First-principles data

| Compound | Symmetry | System | Method | Remark | Result | lab value |
|---|---|---|---|---|---|---|
| Al1 B1 N2 | Pmn21, orthorhombic | - | HSE06+BSE | - | index of refraction n at a wavelength of 589 nm accounting for electron-hole attraction 2.221 | - |
| rock-salt InP | Fm-3m, cubic | - | HSE06 hybrid DFT | without LO-TO splitting | highest-frequency Γ mode without LO–TO splitting 151 cm-1 | InP (zinc blende, F-43m): highest zone-centre phonon 305 cm⁻¹ (single crystal, 300 K, Raman scattering) |
| S1 Se1 Te4 Zn6 | I222, orthorhombic | - | PET-OMAD-S (machine-learned potential) | - | G_Hill 30.52 GPa; Young's modulus E in the Hill approximation 78.30 GPa; isotropic Poisson ratio (VRH) 0.283; aggregate compressional wave velocity V_P 4.060 km/s; S-wave velocity of the polycrystalline material 2.235 km/s; elastic-constant Debye temperature T_D 260.9 K | - |
| Hf2 P1 Zr2 | P-3m1, trigonal | - | HSE06 hybrid DFT | - | K_0 108 GPa | - |
| ordered SrTe0.4S0.4Se0.2 | C2/m, monoclinic | - | SevenNet-0 (machine-learned potential) | - | atomic volume 33 Å^3/atom | - |
| S4 Sn1 Y2 | C2/m, monoclinic | - | HSE06 hybrid DFT | - | atomic volume 27 Å^3/atom | - |
| K2 Li2 Te4 Ti1 | C222, orthorhombic | - | DFT (PBEsol) | - | K_0 15 GPa | - |
| Au1 Cs5 S2 Se1 | P4/mmm, tetragonal | - | r2SCAN+D4 | - | directionally averaged hole effective mass (harmonic mean) 1.375 m_0; ω_max(Γ) of the simulation cell 368.3 cm-1 | - |
| Ga1 N1 Ti3 | P4/mbm, tetragonal | - | DFT (PBEsol) | - | enthalpy of formation -1.1 eV/atom | - |
| S1 Si1 Y2 | R-3m, rhombohedral | - | HSE06 hybrid DFT | - | atomic volume 23 Å^3/atom | - |
| HfZr2PbO8 | I-42m | - | r2SCAN meta-GGA | doubtful: two programs disagree under PBEsol | directionally averaged hole effective mass (harmonic mean) 3.616 m_0 | - |
| Bi2 F1 Ga1 O4 | C2/m, monoclinic | - | HSE06 hybrid DFT | - | calculated minimum direct band gap 3.439 eV | - |
| S5 Se1 Sn2 Zr1 | P3m1, trigonal | under biaxial strain of -0.8% in the (0001) plane | PET-OMat-S+D3(BJ) (machine-learned potential) | - | E_strain 1.377 meV per atom; avg. in-plane stress (+ = tension) -1.224 GPa | - |
| Cs1 Ir1 Te2 | R-3m, rhombohedral | - | r2SCAN+D3(BJ)-ATM | - | atomic volume 31 Å^3/atom | - |
| PdZn2 | Fm-3m | - | DFT-LDA | - | atomic volume 16 Å^3/atom | - |
| CaCuAl4Ge2 | R-3m | - | r2SCAN meta-GGA | - | lowest zone-centre optic mode frequency (negative when imaginary) 87.72 cm-1 | - |
| Te | R-3, rhombohedral | - | PET-OMAD-S (machine-learned potential) | - | K_0 23 GPa | Te (P3121): bulk modulus 23 GPa (measurement temperature between 1 and 300 K) |
| ordered Sn0.5Ge0.5 | Pmm2, orthorhombic | - | DFT (PBEsol) | metallic, and in good metals electrons carry most of the heat; the lattice part leaves out scattering by electrons, so may be too high | lowest zone-centre optic mode frequency (negative when imaginary) 38.88 cm-1; average κ_L at room temperature 14.15 W/m·K; isotopically pure lattice thermal conductivity κ_pure at room temperature, averaged over x, y and z 14.97 W/m·K | - |
| N1 Pd1 Ti2 | R-3m, rhombohedral | - | HSE06 hybrid DFT | doubtful: it includes the strain energy of another functional's geometry | enthalpy of formation -1.3 eV/atom | - |
| In1 Lu1 O3 | P21/m, monoclinic | - | r2SCAN meta-GGA | - | atomic volume 15 Å^3/atom | - |
| TiAl3-type TaNi3 | - | - | DFT (PBEsol) | - | e-ph resistivity at room temperature (I ∥ ab) 8.471 μΩ·cm; phonon-limited electrical resistivity ρ_c at room temperature 12.40 μΩ·cm; e-ph coupling constant 0.153; electronic mean free path ℓ at room temperature 14.73 nm | - |
| BaSrTe2 | P4/mmm | - | r2SCAN meta-GGA | - | enthalpy of formation -2.1 eV/atom | - |
| half-Heusler TiCoSb | - | under biaxial strain of +1.5% in the (001) plane | DFT-LDA | - | directionally averaged hole effective mass (harmonic mean) 0.748 m_0 | unstrained TiCoSb (half-Heusler C1b, F-43m): hole mass 1.9 m_e (single crystal, heavy holes, ARPES) |
| Pt5Zn | Cmmm | - | MACE-MPA-0 (machine-learned potential) | - | K_0 225 GPa | - |